Computed values

CaAgCoAs2 (I-4m2), -1.5% biaxial strain in the (001) plane; SevenNet-l3i5 (machine-learned potential); volume per atom: 18.9 Å3/atom
Na<sub>2</sub>ZnGeO<sub>4</sub> (No. 20); MACE-MPA-0+D3(BJ) (machine-learned potential); formation energy from the elements: -1.90 eV atom⁻¹
AuI (P42/ncm); PBE+D3; average electron effective mass: 0.53 m_0
MoSnS<sub>3</sub>Se (No. 156); PBE+D3(BJ); theoretical energy band gap: 0.00 eV
MgHgHF3 (Cmcm); PBEsol; average electron effective mass: 0.67 m_0
high quartz (SiO<sub>2</sub>), -2% biaxial strain in the (0001) plane; HSE06@PBE; theoretical energy band gap: 7.45 eV [lab value: unstrained SiO2 (amorphous, fused silica): band gap = 8.9 eV]
Hf<sub>2</sub>Zr<sub>3</sub>O<sub>10</sub> (No. 166), at 8 GPa; PBE; a-axis lattice constant: 3.569 angstrom; c: 43.71 angstrom; ρ: 8.167 g/cm^3; mean nearest-neighbour (NN) spacing: 2.178 angstrom; shortest bond length from O to its first coordination sphere: 2.167 angstrom; maximum distance from O to its first-shell neighbors: 2.203 angstrom
hexagonal GaN; PBEsol; volume per atom: 11.8 Å3/atom [lab value: volume = 11.52 Å³/atom (diffraction)]